rhombohedral Ca₂NF (space group R3̄m)
functional: PET-OMAD-S (machine-learned potential)
Hill shear modulus: 51.81 GPa
Young's modulus (Voigt–Reuss–Hill average): 123.5 GPa
stiffness matrix element C11: 156.3 GPa
stiffness matrix element C12: 33.45 GPa
stiffness matrix element C13: 24.97 GPa
stiffness matrix element C33: 126.8 GPa

tetragonal Sr₂AlTaO₆ (space group I4/m)
functional: PBEsol
conduction-band effective mass: 0.78 m0

CdI2-type SiS₂ (space group P3̄m1), uniaxial strain ∥ [112̄0]: +2.25%
functional: optB88-vdW
V/N: 19 Å³/atom
experiment: unstrained SiS2 (I-42d): volume = 21.34 Å³/atom (diffraction)

tetragonal VZnGa₂ (space group P4/mmm)
functional: PBEsol
V/N: 14 Å³/atom